Simulation summary

mBJ gives Mg$_{3}$Bi$_{2}$ in #164 (constrained to the Mg$_{3}$Sb$_{2}$ lattice) a calculated minimum direct band gap of 0.680 eV. mBJ gives AgLaTa$_{2}$O$_{7}$ in #123 a calculated minimum direct band gap of 3.414 eV. r²SCAN gives YBa2NbO6 in P4/mmm (on the lattice of ScBa2NbO6) a calculated minimum direct band gap of 0.180 eV. In the lab, unstrained YBa2NbO6 (Fm-3m) shows a band gap of 3.8 eV (powder, diffuse reflectance). HSE06@PBE gives Cs$_{2}$RbYF$_{6}$ in #225 a calculated minimum direct band gap of 8.336 eV. revPBE predicts that Mg$_{2}$OsH$_{6}$ in #225 has a calculated minimum direct band gap of 3.388 eV. HSE06@PBE predicts that ordered Mg$_{0.5}$Zn$_{0.5}$O in #156 (under biaxial strain of -0.5% in the (0001) plane) has a calculated minimum direct band gap of 3.298 eV. In the lab, Mg0.5Zn0.5O (alloy, P63mc) shows a band gap of 4.5 eV (film). revTPSS predicts that calcium-ferrite-type CaCo$_{2}$O$_{4}$ (-0.5% [100] uniaxial strain) has a calculated minimum direct band gap of 0.803 eV. HSE03 predicts that Ga5AlAs5Sb in P3m1 has a calculated minimum direct band gap of 0.303 eV. PBE+D3(BJ) predicts that Mo2Se3Te in P3m1 (-2.4% uniaxial strain along [11-20]) has a calculated minimum direct band gap of 1.216 eV. In experiments on Mo2Se3Te (alloy, P63/mmc), the optical gap is 1.42 eV (1 layer, photoluminescence peak). HSE06@PBE predicts that CdSnO$_{3}$ in #12 has a calculated minimum direct band gap of 2.036 eV. In the lab, CdSnO3 (Pnma) shows a band gap of 3.0 eV (powder). HSE06@PBE gives Na$_{2}$GeO$_{3}$ in #36 a calculated minimum direct band gap of 5.063 eV. B3LYP predicts that ordered SrHf$_{0.5}$Zr$_{0.5}$O$_{3}$ in #225 has a calculated minimum direct band gap of 5.459 eV. GGA-PBE gives YScIn$_{2}$N$_{4}$ in #10 (+0.5% [100] uniaxial strain) a calculated minimum direct band gap of 2.153 eV. GW (G₀W₀@PBE) predicts that wurtzite Si$_{0.5}$Ge$_{0.5}$ has a calculated minimum direct band gap of 0.907 eV. HSE gives ordered In$_{0.25}$Al$_{0.75}$N in #156 a calculated minimum direct band gap of 2.467 eV. HSE06@PBE predicts that ordered Ba$_{0.5}$Ca$_{1.5}$AlNbO$_{6}$ in #107 has a calculated minimum direct band gap of 2.977 eV. GW (G₀W₀@PBEsol) gives Cu2AlGaO4 in P-3m1 (-3% biaxial strain in the (0001) plane) a calculated minimum direct band gap of 3.355 eV. GGA-PBEsol gives a sheet of BiAs2SbSe3Te3 a calculated minimum direct band gap of 0.791 eV. r²SCAN+rVV10 gives Ag$_{2}$In$_{2}$GeS$_{6}$ in #9 (sheared by +3.38% between the [010] and [001] axes) a calculated minimum direct band gap of 1.187 eV. In the lab, unstrained Ag2In2GeS6 (monoclinic, Cc) shows a band gap of 2.3 eV. GLLB-SC predicts that GeS$_{2}$ in #122 (+1% [110] uniaxial strain) has a calculated minimum direct band gap of 4.223 eV. DFT-LDA gives ordered Cs$_{0.5}$Rb$_{0.5}$Cl in #164 (under biaxial strain of +1% in the (0001) plane) a calculated minimum direct band gap of 4.817 eV. GGA-PBEsol predicts that ZrSn$_{3}$S$_{4}$Se$_{4}$ in #156 has a calculated minimum direct band gap of 0.747 eV. GGA-PBEsol gives InScO$_{3}$ in #156 (under biaxial strain of -2.4% in the (11$\bar{2}$0) plane) a calculated minimum direct band gap of 2.329 eV. GLLB-SC predicts that SiGe2N4 in P21/m has a calculated minimum direct band gap of 4.726 eV. HSE predicts that Zn$_{2}$HfGeO$_{6}$ in #146 has a calculated minimum direct band gap of 4.988 eV. HSE06@PBE gives a sheet of InSe (+1.6% uniaxial strain in its plane, at right angles to a shortest lattice vector, other dimensions held) a calculated minimum direct band gap of 1.923 eV. optB88-vdW gives YScGaN$_{3}$ in #12 a calculated minimum direct band gap of 1.111 eV. DFT-LDA predicts that ordered MoSe$_{0.5}$Te$_{1.5}$ in #156 (under biaxial strain of +1.5% in the (0001) plane) has a calculated minimum direct band gap of 0.823 eV. GW (G₀W₀@PBE) gives InF3 in P-3m1 a calculated minimum direct band gap of 6.725 eV. When InF3 (R-3c) is measured, the band gap is 8.2 eV. HSE06@PBE predicts that Cd3ZnSSe3 in Cm (+2% biaxial strain in the (001) plane) has a calculated minimum direct band gap of 1.463 eV. GW (G₀W₀@PBE) gives GaScO3 in P3m1 a calculated minimum direct band gap of 3.208 eV. PBE0@PBE gives ordered Ga$_{0.625}$Al$_{0.375}$Se in #156 a calculated minimum direct band gap of 2.638 eV.